trigonal Na2PO8I in P3 was studied in WC, where its average volume per atom equals 27.9 Å³ per atom.

Experiment gives PbSnO3 (Fd-3m) a volume of 15.39 Å³/atom (diffraction). orthorhombic PbSnO3 (lead metastannate) in Amm2 was studied in PBEsol, where its average volume per atom equals 13.7 Å³ per atom.

hexagonal Li2AgNbO4 in P-6m2 was studied in PBEsol, where its average volume per atom equals 12.7 Å³ per atom.

orthorhombic Hf2VMoSi4 in Pmmm was studied in PBE, where its average volume per atom equals 15.6 Å³ per atom.

Within PET-OMat-S (machine-learned potential), tetragonal Zn3In in I4/mmm is found to have an average volume per atom of 18.1 Å³ per atom.

Within AM05, trigonal AgCuCl2 in P3m1 ((0001)-plane biaxial strain: +3.6%) is found to have an average volume per atom of 23.2 Å³ per atom.

monoclinic Ga2AlSb3 in Cm was studied in PET-OMat-S (machine-learned potential), where its average volume per atom equals 30.1 Å³ per atom.

Within GFN1-xTB (tight binding), orthorhombic Ga6NP5 in C222 is found to have an average volume per atom of 20.8 Å³ per atom.

Si2VMo2N5 in R3m was studied in PBEsol, where its average volume per atom equals 8.7 Å³ per atom.

In experiments on AlN (P63mc), the volume is 10.43 Å³/atom (diffraction). wurtzite AlN in P63mc was studied in r2SCAN, where its average volume per atom equals 10.4 Å³ per atom.

tetragonal ordered Sn0.5Ge0.25Si0.25O2 in I-4 was studied in PBEsol, where its average volume per atom equals 10.1 Å³ per atom.

Within PBE, HfPd5 in F-43m is found to have an average volume per atom of 16.5 Å³ per atom.

In experiments on unstrained Si2N2O (Cmc21), the volume is 11.82 Å³/atom (diffraction). sinoite (disilicon dinitride oxide) (-1% [100] uniaxial strain) was studied in PET-MAD-S 1.6+D3(BJ) (machine-learned potential), where its average volume per atom equals 11.7 Å³ per atom.

Within PBEsol, orthorhombic HfZr2MoSi4 in Pmmm is found to have an average volume per atom of 16.5 Å³ per atom.

In experiments on unstrained MgAl2O4 (Fd-3m), the volume is 9.45 Å³/atom (diffraction). Within PET-OMat-S (machine-learned potential), orthorhombic MgAl2O4 (magnesium aluminate) in Imma ((010)-plane biaxial strain: +2.4%) is found to have an average volume per atom of 9.9 Å³ per atom.

Within PBEsol, orthorhombic AuAlV2O6 in Pmm2 (under 5 GPa) is found to have an average volume per atom of 10.9 Å³ per atom.